tetragonal Bi₂NiTi₄ (#140) | DFT (r2SCAN) | volume per atom: 19.4 A^3/atom
rhombohedral Mn₃TeO₆ (#148) | r2SCAN+U | volume per atom: 12.2 A^3/atom [experiment: volume 12.11 Å³/atom (293 K, diffraction)]
orthorhombic CdMg₃S₄ (#31) | DFT (r2SCAN) | volume per atom: 23.3 A^3/atom
orthorhombic Ag₃Ti (#59) | DFT (r2SCAN) | volume per atom: 17.0 A^3/atom